Hf4RuCo in I422 by r²SCAN+rVV10 -> atomic volume 19 Å^3/atom
tetragonal CaPd$_3$Ge in P4mm, #99 by HSE -> atomic volume 19 Å^3/atom
cubic RhZr in Pm-3m, #221 by HSE -> atomic volume 17 Å^3/atom; vs experimental value: volume = 17.89 Å³/atom (diffraction)
tetragonal PbGeP$_2$ in I-42d, #122 by r²SCAN -> atomic volume 24 Å^3/atom
orthorhombic BaMg$_2$Se$_3$ in Immm, #71 by rMS-RPBEl -> atomic volume 27 Å^3/atom
orthorhombic Ag$_2$O$_3$ in Fdd2, #43, (100) in-plane biaxial strain of -1% by MACE-MPA-0 (machine-learned potential) -> atomic volume 13 Å^3/atom; vs experimental value: unstrained Ag2O3 (Fdd2): volume = 12.36 Å³/atom (diffraction)
cubic ReSTe in F-43m, #216 by TM -> atomic volume 21 Å^3/atom; vs experimental value: volume = 21.19 Å³/atom (diffraction)
orthorhombic Nb$_2$O$_5$ in Pmmn, #59 by r²SCAN+D3(BJ) -> atomic volume 14 Å^3/atom; vs experimental value: Nb2O5 (C2/c): volume = 11.91 Å³/atom (diffraction)
orthorhombic Ru$_2$RhAl$_3$ in Cmmm, #65 by DFT-LDA -> atomic volume 13 Å^3/atom
hexagonal CaZnSn in P6$_3$mc, #186, under 1 GPa pressure by MS2 -> atomic volume 23 Å^3/atom; vs experimental value: CaZnSn (P63mc) at ambient pressure: volume = 23.86 Å³/atom (diffraction)
Ba2SnGe in Amm2, +1.5% biaxial strain in the (001) plane by r²SCAN -> atomic volume 37 Å^3/atom
hexagonal PdO$_2$ in P6$_3$mc, #186, (0001) in-plane biaxial strain of +1.5% by PET-OMat-S+D3(BJ) (machine-learned potential) -> atomic volume 12 Å^3/atom
tetragonal LaAuGa$_6$ in P4/mmm, #123, under 15 GPa pressure by optB88-vdW -> atomic volume 18 Å^3/atom
tetragonal WPtCu in P4/nmm, #129, (110) in-plane biaxial strain of -1% by r²SCAN+D3(BJ)+SOC -> atomic volume 14 Å^3/atom
tetragonal Al$_4$AsS$_3$ in I4/mmm, #139 by HISS -> atomic volume 17 Å^3/atom
rhombohedral KTaF$_6$ in R-3m, #166 by DFT-LDA -> atomic volume 14 Å^3/atom